compound  symmetry  case  method  result  measured
NaZr4Te8  R-3m  (0001) surface  DFT (r2SCAN)  r2SCAN molecular adsorption energy of N2 -0.18 eV  -
WC-type NV  -  -  DFT-PBEsol  volume 8 Å³ per atom  NV (Fm-3m): volume 8.77 Å³/atom (diffraction)